## monoclinic Al₆PAs₂Sb₃ in #8
evGW@r²SCAN results
calculated Eg^dir: 1.533 eV

## tetragonal Mn₃N₂ in #139
DFT-r2SCAN results
electronic density of states near the Fermi level (within about 0.2 eV): 0.615 states/eV per atom
DOS spin polarization near EF: 5.37 %
largest local spin magnetic moment μ_spin: 3.013 Bohr magnetons
expt.: ordered moment = 3.4 μB (for Mn, 11 K, neutron powder diffraction)

## cubic CsCoO₂ in #227
r²SCAN+rVV10 results
heat of formation: -1.38 eV per atom

## triclinic HfZr₂PtSe₈ in #1
rev-vdW-DF2 results
ΔE relative to the P2/m configuration: 12.94 meV/atom